Computed values

According to GGA-PBEsol, Ba3Ga3Ti2NbO14 (P321, No. 150) has a formation energy of -2.72 eV per atom. According to r2SCAN+rVV10, RhAsSe (Pna21, No. 33) has a formation energy of -0.67 eV per atom. At the r²SCAN level, KTi3C2O2 (R-3m) shows a formation energy of -1.84 eV per atom. According to r2SCAN+rVV10, indium monosulfide (P-3m1, No. 164) has a formation energy of -0.69 eV per atom. In the lab, InS (Pnnm) shows a formation enthalpy of -138.1 kJ/mol (298.15 K). According to r²SCAN, thorium titanate (C2/c, No. 15) has a formation energy of -3.61 eV per atom. In the lab, ThTi2O6 (C2/m) shows a formation enthalpy of -3097 kJ/mol, or -3.566 eV/atom (298 K, oxide melt drop solution calorimetry). At the r2SCAN+rVV10 level, CsLi2AlAs2 (Ibam, No. 72) shows a formation energy of -0.79 eV per atom. At the r2SCAN+D4 level, Nd(NH2SO3)3·2H2O (P-1, No. 2) shows a formation energy of -1.25 eV per atom. At the r2SCAN+rVV10 level, K6Bi2O (C2/c) shows a formation energy of -0.74 eV per atom. According to r²SCAN, inverse spinel magnesium ferrite (Imma, No. 74) has a formation energy of -2.09 eV per atom. Measurements on MgFe2O4 (magnesioferrite, inverse spinel, Fd-3m) find a formation enthalpy of -1427 kJ/mol (298 K). At the r2SCANh level, TiZn16Sn7Si8As32 (P-4) shows a formation energy of -0.29 eV per atom. According to r2SCAN+rVV10, Bi23MoAs8Te23Se (P1, No. 1) has a formation energy of -0.12 eV per atom. At the r2SCAN+U level, WMoO6 (P21/c, No. 14) shows a formation energy of -2.02 eV per atom. According to r2SCAN+U, YCuO3 (P63cm) has a formation energy of -2.25 eV per atom. At the r2SCAN+U level, Li3NiFeSc3O8 (C2) shows a formation energy of -2.81 eV per atom. At the r2SCAN+rVV10 level, Ba7Zr(BO3)6 (R-3) shows a formation energy of -3.14 eV per atom. At the revTPSS level, CrTiN2 (I41/amd) shows a formation energy of -1.19 eV per atom. At the GGA-PBEsol level, Ca2NiSi3 (Fmmm, No. 69) shows a formation energy of -0.60 eV per atom. According to r²SCAN, Ba18BiV11O48 (Cm) has a formation energy of -3.04 eV per atom. At the HSEsol level, Bi2Mg23Hg8Te31 (Pm, No. 6) shows a formation energy of -0.75 eV per atom. According to r²SCAN, LiNi5Sn3 (P3m1, No. 156) has a formation energy of -0.04 eV per atom. According to r2SCAN+rVV10, bilayer calcium ruthenate (Cmc21, No. 36) has a formation energy of -2.31 eV per atom. At the r2SCAN+rVV10 level, Y4TeS5 (C2, No. 5) shows a formation energy of -2.23 eV per atom. At the r2SCAN+rVV10 level, Mg2ScTe4 (R-3m) shows a formation energy of -0.90 eV per atom. According to r²SCAN, K2Zr3Pd9P7 (P-6) has a formation energy of -0.83 eV per atom. At the r2SCAN+rVV10 level, Ba5Ag6C32 (P-3m1, No. 164) shows a formation energy of -0.10 eV per atom. According to r2SCAN+rVV10, Ag2SiTe2Se (Cmc21, No. 36) has a formation energy of -0.12 eV per atom. At the r2SCAN+rVV10 level, RbGaGe4Se10 (I-4, No. 82) shows a formation energy of -0.48 eV per atom. At the r²SCAN level, Rh3In2Al (P2/m) shows a formation energy of -0.68 eV per atom. According to r2SCAN+rVV10, thallium monosulfide (C2/c, No. 15) has a formation energy of -0.32 eV per atom. Experiment gives TlS (I4/mcm) a formation enthalpy of -52.72 kJ/mol (298 K). According to r²SCAN, Ti8N9 (I4/mmm, No. 139) has a formation energy of -1.87 eV per atom. According to r²SCAN, Cd2Ti4N3 (R-3m, No. 166) has a formation energy of -1.37 eV per atom. According to r²SCAN, Na2Mn13Ge3 (I4/mmm, No. 139) has a formation energy of -0.09 eV per atom.